formula  symmetry  case  method  remark  result  experimental value
GeBi2Te4  R3m  neutral Te vacancy (V_Te) (next to 3 Bi), 28-atom host supercell  HSE06@PBE  -  computed widest gap near the Fermi level 0.513 eV; computed gap between filled and empty levels 0.513 eV  undoped GeBi2Te4 (R-3m): band gap 0.2 eV
GeSc2Te4  I-4m2  -  r²SCAN  -  volume 29.2 Å³ per atom  -
TiCoSi  Pnma  (010) surface, 7.3 Å film  GGA-PBEsol  -  mean distance to the nearest neighbour 2.311 Å; distance between the film's outermost nuclei 5.910 Å; shortest distance between two atoms 2.226 Å  -
La2C2IBr  -  neutral La vacancy (V_La) (5-fold site) in a sheet, 24-atom host supercell  LDA  doubtful  work function 4.95 eV  -
Cu5Ag3O4  Cm  -  GGA-PBEsol  -  lattice constant c 9.172 Å; β of the conventional cell 100.6 °  -
anatase HfO2  -  Hf-site Sc (Sc_Hf), 1 out of 10  GGA-PBE  -  lattice constant a 4.018 Å; lattice constant c 10.54 Å; mean distance from the doped site to its 6 nearest neighbours 2.125 Å; change in volume per atom 0.255 %  -
Rh4CdZnO8  F-43m  neutral Rh vacancy (V_Rh), 28-atom supercell, elemental reference states  SevenNet-0 (machine-learned potential)  -  formation energy 1.47 eV  -
Li6HgAg  P4/mmm  -  PBE+D3  doubtful: it includes the strain energy of another functional's geometry  energy of mixing from HgLi3 and AgLi3 in the Fm-3m structure 3.316 meV/atom  -
MoWGeSi3  P4mm  -  PW91  -  density of states within about 0.4 eV of the Fermi level 0.140 states/eV per atom  -
(010)-oriented CdSb surface  Pbca  t_film = 8.3 Å  vdW-DF-cx  -  computed band gap 0.56 eV  bulk CdSb (Pbca): band gap 0.45 eV (300 K, quoted from Ermanis and Miller)
Al4GaInAs6  P2  neutral Ga self-interstitial (Ga_i), 24-atom supercell, elemental reference states  TPSS  doubtful: it includes the strain energy of another functional's geometry  formation energy 2.84 eV  -
wurtzite AlP  P63mc  -  GGA-PBE  -  lattice constant a 3.886 Å; lattice constant c 6.379 Å  -
BiAu2Ag2K8Sb3  Cm  -  r²SCAN  -  hole mass (harmonic mean over directions) 1.279 m_e  -
HfMoN2  P-6m2  neutral Hf vacancy, 32-atom cell  GGA-PBE  -  density of states within about 0.4 eV of the Fermi level 0.522 states/eV per atom  -
Sn3Ge2Si  P3m1  Sn-site Bi (Bi_Sn) (next to 3 Ge and 1 Sn), 1 out of 12  WC  doubtful: it includes the strain energy of another functional's geometry  substitution energy 0.79 eV  -
(001)-oriented VCr2As2I2 surface  C2/m  t_film = 6.1 Å  GGA-PBEsol  -  density of states within about 0.2 eV of the Fermi level 0.441 states/eV per atom; spin polarisation near the Fermi level 74.50 %; largest spin moment on one atom 2.956 μB  -